DFT results

trigonal Ag2HfP2 in P-3m1
functional: PET-MAD-S 1.6 (machine-learned potential)
lowest zone-centre optic mode frequency (negative when imaginary): 73.65 1/cm

cubic CdHfF6 in Fm-3m
functional: r²SCAN
heat of formation: -3.51 eV atom⁻¹

cubic Ru2Ge in Fm-3m
functional: r²SCAN
remark: without LO-TO splitting
highest-frequency Γ mode without LO–TO splitting: 277 1/cm

Al4C2SSe in I-4, +1.8% shear strain between [100] and [001]
functional: GW (G0W0@r2SCAN)
calculated band gap: 2.44 eV

trigonal GaAl2Sb3 in P3m1
functional: HSE
calculated band gap: 1.27 eV

half-Heusler ScPdSb in F-43m, ε_biax = +0.5% in the (001) plane
functional: vdW-DF-C09
V/N: 21.1 A^3/atom

ZrTiO4 in C2, -3% biaxial strain in the (001) plane
functional: evGW0@PBEsol
calculated band gap: 4.80 eV
observed: unstrained ZrTiO4 (alloy, Pbcn): band gap 3.65 eV (diffuse reflectance at room temperature)

Nb5Pd in Cmmm, +2% biaxial strain in the (010) plane
functional: HSE
V/N: 17.6 A^3/atom

InAl2N3 in P-3m1
functional: PET-MAD-S 1.6 (machine-learned potential)
V/N: 9.7 A^3/atom

orthorhombic CsRb2MgBr5 in Immm
functional: PBEsol+D3(BJ)
electron band mass: 0.35 m_e

tetragonal MgTiN2 in I4_1/amd, cell parameters taken from MgTaN2
functional: r²SCAN
mean distance to the closest neighbouring atom: 2.098 angstrom
mean distance between the titanium site and the 6 closest atoms: 2.126 angstrom

cubic Zr3MnO in Pm-3m, uniaxial [110] strain of -2%
functional: r2SCAN+rVV10
magnetic moment per atom: 0.55 μB per atom